[PET-MAD-S 1.6 (machine-learned potential)] rhombohedral Ca2PI (space group R-3m): volume per atom = 29.8 Å^3/atom [experiment: volume 29.75 Å³/atom (diffraction)]
[MACE-MPA-0 (machine-learned potential)] SrBiSbO6 (space group P312): volume per atom = 15.9 Å^3/atom
[LDA] cuprite-type Ag2O: volume per atom = 16.9 Å^3/atom [experiment: volume 17.50 Å³/atom (diffraction)]
[PBEsol] rhombohedral Ag3Ga (space group R-3m): volume per atom = 16.4 Å^3/atom
[PET-MAD-S 1.6 (machine-learned potential)] BaCaGa4P4 (space group P-3m1): volume per atom = 22.3 Å^3/atom
[RPBE+D3] monoclinic Bi2Te2Se (space group P2/m): volume per atom = 33.6 Å^3/atom
[r2SCAN] orthorhombic B3Sb2As (space group Imm2): volume per atom = 16.6 Å^3/atom
[r2SCAN] orthorhombic ordered Sn0.25Ge0.125Si0.625 (space group Amm2): volume per atom = 23.7 Å^3/atom